Simulation summary

rock-salt CsH was studied in r²SCAN+rVV10, where its bulk modulus K equals 10 GPa. As measured, it has a bulk modulus of 8 GPa (powder, high-pressure X-ray diffraction). ScTe4 (space group P4/mcc, #124) was studied in r²SCAN+rVV10, where its optical absorption per unit volume of a small spherical particle in water between 400 and 700 nm equals 11 μm²/μm³ and its optical absorption per unit volume of a small spherical particle in water between 700 and 1350 nm equals 4.8 μm²/μm³. Sr2Ir5B4 (space group Fmmm, #69) was studied in r²SCAN, where its Fermi-level density of states equals 0.37 per eV per atom. Within r²SCAN, Fe2Sn13 (space group P-1, #2) is found to have a largest sphere-integrated spin magnetisation of 1.86 Bohr magnetons.